Simulation summary

Measurements on unstrained Mg3V2O8 (Cmce) find a static permittivity of 9.59 (polycrystal, microwave measurement at 13.69 GHz). Within DFT-r2SCAN, Mg3V2O8 (magnesium orthovanadate) (Cmce) ((100) in-plane biaxial strain of +1.5%, no out-of-plane cell relaxation) is found to have a static ε_r of 9.5.